As measured, unstrained Sr2InTaO6 (P21/c) has a band gap of 3.84 eV (powder, diffuse reflectance). Within r2SCAN+rVV10, Sr2InTaO6 (No. 87) (lattice fixed to that of Sr2GaTaO6) is found to have a calculated Eg of 5.3 eV.
As measured, HfB2 (P6/mmm) has a formation enthalpy of -335.98 kJ/mol (AlB2 type, 298 K). Within GGA-PBE, AlB2-type HfB2 (P6/mmm) is found to have an enthalpy of formation of -1.0 eV per atom.